Computed values

Crystal & Symmetry & Case & Theory & Remark & Result & observed \\
\hline
orthorhombic Al₅NiRh₆ (0 1 0) surface & Cmmm, orthorhombic & 6.3 Å slab & r²SCAN & doubtful: it includes the strain energy of another functional's geometry & specific surface energy 2.2 J/m² & - \\
rhombohedral Al₅Mo & R32, rhombohedral & - & HSE & - & mean atomic volume 15 Å³ per atom & Al5Mo (R-3c): volume 15.47 Å³/atom (diffraction) \\
monoclinic Sr₄GeTeI₂ & P2/m, monoclinic & neutral I(Te) center, pure-element reservoirs, 32-atom supercell & MACE-MPA-0+D3(BJ) (machine-learned potential) & - & defect formation energy 0.5 eV & - \\
trigonal Sn₃Ga₃Au₄ & P3m1, trigonal & Cd(Ga) center (site 1 of 3), 16.7% Cd substitution & r²SCAN & - & unit-cell edge length a 4.368 Å; lattice parameter c 13.17 Å; average distance from the dopant site to its 4 nearest neighbors 2.735 Å; change in cell volume per atom 1.274 % & - \\
rhombohedral Al₃InAs₂Sb₂ & R3m, rhombohedral & neutral Sb(Al) center (next to 1 As and 3 Sb), pure-element reservoirs, 32-atom supercell & AM05 & doubtful: it includes the strain energy of another functional's geometry & defect formation energy 1.7 eV & - \\
orthorhombic Ga₄IrCa & Pmma, orthorhombic & - & GGA-PBEsol & - & heat of formation -0.5 eV per atom & - \\
AuCl & I41/amd & - & DSH & - & calculated largest energy gap near the Fermi level 4.234 eV; calculated gap between the highest occupied and lowest unoccupied levels 4.234 eV & - \\
double perovskite WNiCa₂O₆ & - & S(O) center (site 3 of 3), 1 of 24 replaced & PBEsol+DMFT & - & max. long-lived d moment (PM state) 1.870 Bohr magnetons; maximum short-time (τ = 0) d-shell moment 1.911 Bohr magnetons & - \\
palmierite-type Nb₂Ba₃O₈ & R3̄m, rhombohedral & Zr(Ba) center (4-fold site), 1 of 6 replaced & GGA-PBEsol & doubtful & energy of substitution 4.1 eV & - \\
hexagonal NiHf₂AsP & P6₃/mmc, hexagonal & - & GGA-PBEsol & - & average DOS within approximately ±0.2 eV of the Fermi level 0.203 states/eV per atom; isotropic shear modulus μ (Hill approximation) 85.44 GPa; Young's modulus (Voigt–Reuss–Hill average) 219.4 GPa; C11 294.4 GPa; C12 123.9 GPa; C13 129.1 GPa & - \\
CuAgIrBr6 & R3 & - & r²SCAN+D3(BJ)-ATM & - & average DOS within approximately ±0.4 eV of the Fermi level 0.625 states/eV per atom; degree of spin polarisation around EF -40.41 %; maximum site-projected spin moment 0.387 Bohr magnetons & - \\
tetragonal Fe₄YAs₂ & P4₂/mnm, tetragonal & Ge(As) center, 1 of 8 replaced & r²SCAN & - & unit-cell edge length a 7.579 Å; lattice parameter c 3.721 Å; average distance from the dopant site to its 6 nearest neighbors 2.463 Å; change in cell volume per atom 0.421 % & - \\